First-principles data

AlIn8(100) (#139) (15.2 Å thick film) was studied in r2SCAN, where its mean distance to the closest neighbouring atom equals 3.144 angstrom, its slab thickness between the outermost nuclei equals 13.18 angstrom and its shortest interatomic distance equals 3.012 angstrom. A substitutional bismuth impurity at the germanium site (site 4 of 5) in SnGe5SeTe5 (#1) (sublattice concentration 1/10) was studied in SevenNet-0 (machine-learned potential), where its substitutional energy equals -0.11 eV. C substituting for Ga (site 1 of 3) in Ga7Te10 (R32) (1 in 14) was studied in LDA (remark: doubtful), where its net spin magnetisation per cell equals 0.208 μB and its maximum local spin moment equals 0.036 μB. Within PBEsol, the (11-20) surface of Co4NiAl3 (R3m) (5.2 Å film) is found to have a mean distance to the closest neighbouring atom of 2.350 angstrom, a slab thickness between the outermost nuclei of 4.503 angstrom and a shortest interatomic distance of 2.289 angstrom. InTlF3(110) (#12) (8.4 Å thick film) was studied in HSE06, where its calculated E_gap equals 3.76 eV. SnGa5Ti4(110) (#83) (13.4 Å thick film) was studied in HSE06, where its calculated E_gap equals 0.00 eV. SnPb2STe2(11-20) (#156) (11.0 Å thick film) was studied in MS1, where its electron affinity (EA) equals 3.86 eV. Within r2SCAN+SOC, SnY4Te4(010) (#12) (8.6 Å thick film) is found to have an IP of 4.25 eV. Within r2SCAN, a substitutional cadmium impurity at the aluminum site (site 2 of 5) in Al5Ga3As8 (#6) (sublattice concentration 1/10) is found to have a cell parameter a of 8.075 angstrom, a b of 4.001 angstrom, a lattice parameter c of 11.45 angstrom, an average of the 4 shortest interatomic distances from the doping site of 2.606 angstrom and a ΔV/V (per-atom volumes) of 1.226 %. Within PET-OMat-S (machine-learned potential), NiPtWMn (#47) is found to have an atomic volume of 13.4 Å3/atom. Within PBEsol, PuCl3(0001) (#176) (10.4 Å thick film) is found to have a maximum local spin moment of 4.814 μB. Tl substituting for Sn in rock-salt SnTe (Fm-3m) (1 in 16) was studied in HSE06, where its calculated gap between the highest occupied and lowest unoccupied levels equals 0.000 eV. Neutral antisite tantalum on the zirconium sublattice (site 3 of 3) in WTaZr3C5 (#8) (vs. pure elements, 30 atoms/cell) was studied in r2SCAN, where its formation energy equals 0.54 eV. BiSn3LiTe5(11-20) (#160) (8.8 Å thick film) was studied in HSE06, where its calculated direct band gap equals 1.138 eV. Within optB88-vdW, Sn2HfSc3C2(11-20) (#156) (8.3 Å thick film) is found to have a DOS near E_F (about ±0.2 eV) of 0.475 states/eV per atom. Zn4MgS4Se(100) (#44) (7.7 Å thick film) was studied in PBEsol, where its surface energy equals 0.51 J m⁻². Within HSE06, a substitutional phosphorus impurity at the oxygen site (site 4 of 4) in Ta2Zn3O8 (#15) (sublattice concentration 1/16) is found to have a cell parameter a of 9.116 angstrom, a b of 8.564 angstrom, a lattice parameter c of 9.638 angstrom, an average of the 3 shortest interatomic distances from the doping site of 2.322 angstrom and a ΔV/V (per-atom volumes) of 5.197 %. Pd2NpSi2 (#139) was studied in PET-OMat-S (machine-learned potential) (remark: not the ground state), where its atomic volume equals 17.1 Å3/atom. Bi3Se4 (R-3m) was studied in r2SCAN+D3(BJ)-ATM, where its DOS near E_F (about ±0.4 eV) equals 0.356 states/eV per atom. The (100) surface of La3Fe2N3P2 (I4/mmm) (3.8 Å film) was studied in PBEsol, where its electron work function equals 2.54 eV. A substitutional magnesium impurity at the bismuth site (3-fold site) in pilsenite (Bi4Te3) (sublattice concentration 1/16) was studied in r2SCAN, where its cell parameter a equals 4.454 angstrom, its lattice parameter c equals 42.66 angstrom, its average of the 3 shortest interatomic distances from the doping site equals 3.071 angstrom and its ΔV/V (per-atom volumes) equals -2.910 %. Cs4RuO4 (I4/m) was studied in Hartree-Fock (remark: not the ground state), where its maximum local spin moment equals 1.471 μB. Al4CuNiRu2(100) (#107) (6.0 Å thick film) was studied in PBEsol, where its electron work function equals 4.81 eV. Within LDA, a neutral fluorine monovacancy (next to 2 Y) in Y2LiNaF8 (#63) (simulation box of 24 atoms) is found to have a net spin magnetisation per cell of 1 μB and a maximum local spin moment of 0.350 μB. A substitutional boron impurity at the zinc site (site 1 of 2) in Zn2HgMgTe4 (#82) (sublattice concentration 1/8) was studied in r2SCAN, where its cell parameter a equals 6.395 angstrom, its lattice parameter c equals 12.07 angstrom, its average of the 4 shortest interatomic distances from the doping site equals 2.320 angstrom and its ΔV/V (per-atom volumes) equals -1.966 %. KAg2FeV2O8 (P-3) was studied in HISS (remark: not the ground state), where its calculated largest E_g near the Fermi energy equals 3.872 eV, its calculated gap between the highest occupied and lowest unoccupied levels equals 3.872 eV and its maximum local spin moment equals 4.272 μB. In the lab, KAg2FeV2O8 (P-3) shows an ordered moment of 3 μB (for Fe, 1.5 K, neutron powder diffraction). The (010) surface of Na2PtTe2 (Cmc21) (11.4 Å film) was studied in PBEsol, where its surface energy equals 0.39 J m⁻². Within PBEsol+DMFT, TiTe (#62) is found to have a largest long-lived d-shell local moment in the paramagnetic state of 0.305 μB and a max. d-shell μ_inst of 1.713 μB. Within HSE06, Hf3ZrN (Pm-3m) is found to have a bulk modulus B of 145 GPa. An isolated sheet of PtS2Cl2 (#12) (layer count 2) was studied in HISS, where its calculated direct band gap equals 1.796 eV. NbLa6O12 (#148) was studied in r2SCAN, where its atomic volume equals 16.1 Å3/atom. Within r2SCAN, an isolated sheet of Ga2TeS (remark: doubtful) is found to have an electron affinity (EA) of 3.70 eV.